Computed values

[PBEsol] monoclinic CaV₂O₆ (space group C2/m): static k value = 11 [observed: static permittivity = 10.2 (powder, microwave dielectric measurement)]
[G0W0+BSE] monoclinic ordered In₀.₂₅Ga₀.₂₅Al₀.₅N (space group C2/m), at 2.5 GPa: refractive index at λ = 589 nm from the Bethe–Salpeter equation = 2.496